{"compound": "ScInGa2O6", "space_group": "Cm", "method": "PBEsol", "calculated min. direct gap [eV]": 1.749}
{"compound": "HfNb3O8", "space_group": "I-42m, No. 121", "method": "PBEsol", "average volume per atom [Å³/atom]": 10.5}
{"compound": "NbSi3C2Ge2", "space_group": "P3m1, No. 156", "method": "rev-vdW-DF2", "a-axis lattice constant [Å]": 3.017, "cell parameter along the c axis [Å]": 15.25, "mass density [g cm⁻³]": 4.784, "mean nearest-neighbour distance [Å]": 2.143}
{"compound": "SnS", "system": "sheet, constrained to the SnSe lattice", "method": "GLLB-SC", "electron effective mass m* [m_e]": 0.21}
{"compound": "ordered AlP0.25Sb0.75", "space_group": "Pmm2, No. 25", "system": "-1% (001) biaxial strain", "method": "PET-OMat-S (machine-learned potential)", "average volume per atom [Å³/atom]": 27.3}
{"compound": "SnHfSi2O8", "space_group": "Pm, No. 6", "method": "TPSS", "remark": "doubtful: it includes the strain energy of another functional's geometry", "formation enthalpy [eV atom⁻¹]": -2.55}
{"compound": "Ga4InN5", "space_group": "R-3m", "method": "PBE", "electron effective mass m* [m_e]": 0.23}
{"compound": "SrZrO3", "space_group": "Cmcm, No. 63", "system": "-2.25% (001) biaxial strain", "experimental value": "unstrained SrZrO3 (Pnma): volume = 13.79 Å³/atom (diffraction)", "method": "rigid-ion Morse (force field)", "average volume per atom [Å³/atom]": 13.6}
{"compound": "zinc-blende AlAs", "space_group": "F-43m", "experimental value": "electronic permittivity = 8.2 (zinc-blende)", "method": "PBE", "mean clamped-ion dielectric constant": 9.540}
{"compound": "NaCl-type SnSb", "system": "under uniaxial strain of -1% in the [111] direction", "experimental value": "unstrained SnSb (Fm-3m): volume = 28.79 Å³/atom (diffraction)", "method": "MACE-MPA-0 (machine-learned potential)", "average volume per atom [Å³/atom]": 29.3}
{"compound": "In3Ga3N4Sb2", "space_group": "Cm", "system": "-3% biaxial strain in the (100) plane", "method": "PBEsol", "longest center-to-vertex distance in the In coordination polyhedron [Å]": 2.201, "(100) out-of-plane strain [%]": 2.591}
{"compound": "ordered In0.5Ga0.5S", "system": "sheet, +0.5% in-plane biaxial strain", "method": "r2SCAN", "remark": "doubtful", "ionization potential (IP) [eV]": 6.74}
{"compound": "ordered ZnSe0.5Te0.5", "system": "sheet, constrained to the Sn2SeTe lattice", "method": "PBE", "remark": "doubtful: a control may not isolate what it is meant to, or may not be quite as described", "ionization potential (IP) [eV]": 5.52}
{"compound": "ordered In0.5Ga0.5N", "space_group": "P3m1, No. 156", "system": "under an applied pressure of 2 GPa", "method": "PBE", "remark": "without LO-TO splitting", "highest phonon wavenumber at q = 0 (without LO–TO splitting) [cm⁻¹]": 634}
{"compound": "Ni4AgCuSn2", "space_group": "R-3m, No. 166", "system": "+2.25% [0001] uniaxial strain, lateral dimensions fixed", "method": "PBE", "calculated band-gap energy [eV]": 0.00}
{"compound": "Fe7Co", "space_group": "P2/m", "method": "MACE-MPA-0 (machine-learned potential)", "G_VRH [GPa]": 99.45, "Hill-averaged Young's modulus [GPa]": 258.1}